Simulation summary

When tetragonal intermetallic Mn5CoZn4 (P4/mmm, tetragonal) is calculated with r²SCAN, the ΔH_f is -0.15 eV per atom.
When rhombohedral Pb3MgSnSe5 (lead magnesium tin selenide) (R-3m, rhombohedral) (R-3m order with 0% unlike pairs) is calculated with r²SCAN, the ΔH_f is -0.75 eV per atom.
We ran LDA on tetragonal intermetallic PdCuSn (P4/nmm, tetragonal) (remark: doubtful: it includes the strain energy of another functional's geometry) and found that its ΔH_f is -0.21 eV per atom.
When tetragonal Fe6SnSi (iron tin silicide) (P4/mmm, tetragonal) is calculated with r²SCAN (remark: doubtful: it includes the strain energy of another functional's geometry), the ΔH_f is -0.01 eV per atom.
Experiment gives Ta2Al3 (phase not stated) a formation enthalpy of -94.6 kJ/mol (298 K, Knudsen effusion mass spectrometry). When Ta2Al3 (Cmcm) is calculated with r²SCAN, the ΔH_f is -0.20 eV per atom.
We ran HSE on tetragonal Al2InVSr2S8 (P-42m, tetragonal) and found that its ΔH_f is -1.49 eV per atom.
In experiments on TiFeO3 (R-3), the formation enthalpy is -295.55 kcal/mol (298 K). When rhombohedral TiFeO3 (titanium iron oxide) (R3c, rhombohedral) is calculated with GGA-PBEsol, the ΔH_f is -2.27 eV per atom.
In experiments on LaSb (Fm-3m), the formation enthalpy is -261.1 kJ/mol (300 K, direct-reaction isoperibol calorimetry). When tetragonal LaSb (lanthanum antimonide) (P4/mmm, tetragonal) is calculated with PET-OMat-S (machine-learned potential), the ΔH_f is -1.01 eV per atom.